Task: estimate the DFT (PBE) result for a sheet of Nb2Se3Te (+1% biaxial strain in its plane) (remark: doubtful).
Answer: work function 5.43 eV

Task: estimate the HSEsol result for Ga2AlAsSb2 in P3m1.
Answer: computed band gap 0.83 eV

Task: estimate the DFT (r2SCAN) result for Pb2HfTiO6 in P4mm.
Answer: density 9.095 g/cm³, mean distance to the nearest neighbour 2.049 Å, lattice constant a 5.653 Å, lattice constant c 4.210 Å and shortest distance from Pb to another atom 2.543 Å

Q: What does DFT (PBEsol) give for a 2D slab of WMoS2Se2 (biaxial in-plane strain ε = +1.6%) (remark: doubtful)?
A: The electron affinity is 4.01 eV.

Task: estimate the DFT (PBEsol) result for CaMg2Bi2 in P-3m1 ([1-100] axis strained uniaxially by +0.5%).
Answer: lowest optical phonon at the zone centre (negative if imaginary) 57.57 cm⁻¹

In experiments on InN (P63mc), the volume is 15.39 Å³/atom (diffraction).
Task: estimate the DFT (PBEsol) result for wurtzite InN.
Answer: volume 15.5 Å³ per atom

Task: estimate the DFT (PBEsol) result for SiTa in I-4m2.
Answer: density 10.56 g/cm³, mean distance to the nearest neighbour 2.518 Å, lattice constant a 4.834 Å, lattice constant c 2.814 Å and mean distance from the Ta site to its 6 nearest neighbours 2.616 Å

Task: estimate the DFT (PBE) result for TiAgGe in I4/mmm (remark: doubtful: it includes the strain energy of another functional's geometry).
Answer: formation energy -0.24 eV per atom

Task: estimate the WC result for PbZnSSe in P3m1.
Answer: mean electron effective mass 0.74 electron masses

Task: estimate the SevenNet-l3i5+D3(BJ) (machine-learned potential) result for GaAlAsSb in R3m (+1.5% shear, axes [1-100] and [11-20]).
Answer: lowest optical phonon at the zone centre (negative if imaginary) 58.84 cm⁻¹

Q: What does PET-OMat-S+D3(BJ) (machine-learned potential) give for Al5B2P7 in Imm2?
A: The shear modulus (Hill average) is 59.77 GPa, the Young's modulus (Hill average) is 149.9 GPa, the Poisson's ratio (Hill average) is 0.254, the Vickers hardness (empirical estimate) is 9.025 GPa, the longitudinal speed of sound in a polycrystal is 8.446 km/s and the transverse speed of sound in a polycrystal is 4.849 km/s.

Q: What does EAM (force field) give for CoCuAl in F-43m (+1.5% biaxial strain in the (111) plane)?
A: The volume is 15.3 Å³ per atom.

Q: What does PET-OMat-S (machine-learned potential) give for LuGaPAs in Pmm2 (-0.8% equibiaxial strain in (010)) (remark: without LO-TO splitting)?
A: The highest zone-center phonon frequency is 301 cm⁻¹.

In experiments on MgTi2O5 (Cmcm) at ambient pressure, the volume is 11.37 Å³/atom (diffraction).
Q: What does PET-MAD-S 1.6 (machine-learned potential) give for karrooite (MgTi2O5) in Cmcm (at a pressure of 5 GPa)?
A: The volume is 11.1 Å³ per atom.

Q: What does optB88-vdW give for NbWSe4 in P-6m2?
A: The density of states within about 0.2 eV of the Fermi level is 0.479 states/eV per atom.

Task: estimate the DFT (PBE) result for CdZn3O4 in Cm (remark: without LO-TO splitting).
Answer: highest zone-center phonon frequency 507 cm⁻¹

Experiment gives unstrained GaAs0.5Sb0.5 (alloy, F-43m) a band gap of 0.81 eV.
Task: estimate the DFT (r2SCAN) result for CuAu-ordered Ga2AsSb (+1% strain along [001], no Poisson relaxation).
Answer: computed band gap 0.00 eV

Q: What does DFT (r2SCAN) give for Al2TaVO8 in P2?
A: The density is 5.951 g/cm³, the mean distance to the nearest neighbour is 1.843 Å, the lattice constant a is 4.434 Å, the lattice constant b is 5.425 Å, the lattice constant c is 4.801 Å and the β of the conventional cell is 90.29 °.

Q: What does PW91 give for BiFe2SbO6 in Cm (-1% biaxial strain in the (100) plane)?
A: The net magnetic moment is 0.99 μB per atom.

Q: What does MACE-MPA-0 (machine-learned potential) give for YLuSi2O7 in C2 (remark: without LO-TO splitting)?
A: The highest zone-center phonon frequency is 1039 cm⁻¹.

Q: What does CHGNet 0.3.0 (machine-learned potential) give for MnRuO3 in R3c (+1% equibiaxial strain in (0001))?
A: The energy relative to the unstrained cell is 0.499 meV/atom and the mean in-plane stress, positive in tension is 0.808 GPa.

Q: What does MACE-MPA-0 (machine-learned potential) give for BaNiO3-type BaZrSe3 (at a pressure of 3 GPa) (remark: without LO-TO splitting)?
A: The highest zone-center phonon frequency is 255 cm⁻¹.

Q: What does PBE+D3(BJ) give for WReS4 in P21/m (at a pressure of 6 GPa)?
A: The density of states within about 0.4 eV of the Fermi level is 0.280 states/eV per atom.

Task: estimate the PET-OMat-S (machine-learned potential) result for Ti4GeSi7 in C2 ([001] axis strained uniaxially by +1.2%).
Answer: energy relative to the unstrained cell 2.160 meV/atom and uniaxial stress, positive in tension 3.830 GPa

Q: What does DFT-LDA give for Bi2OSBr2 in P-4m2 (remark: doubtful)?
A: The hole mass (harmonic mean over directions) is 0.716 m_e.

Q: What does PET-OMat-S (machine-learned potential) give for Lu3AsSe3 in R3m (remark: without LO-TO splitting)?
A: The highest zone-center phonon frequency is 190 cm⁻¹.

Task: estimate the DFT (PBE) result for Nb3CN2 in Pmmn.
Answer: volume 11.0 Å³ per atom

Q: What does HSE06@PBE give for a 2D slab of SrBiSe2F (using the SrBiS2F cell parameters)?
A: The electron affinity is 4.06 eV.

Q: What does WC give for a 2D slab of HfTaSe4 (biaxial in-plane strain ε = -2%)?
A: The computed band gap is 0.00 eV.

Q: What does PBE+D3(BJ) give for Hf3PtS8 in P2/m (remark: without LO-TO splitting)?
A: The highest zone-center phonon frequency is 344 cm⁻¹.

Q: What does DFT-LDA give for Mo in I4/mmm?
A: The density of states within about 0.4 eV of the Fermi level is 0.913 states/eV per atom.

Task: estimate the rigid-ion Morse (force field) result for MgZr2O5 in Cmcm (remark: without LO-TO splitting).
Answer: highest zone-center phonon frequency 899 cm⁻¹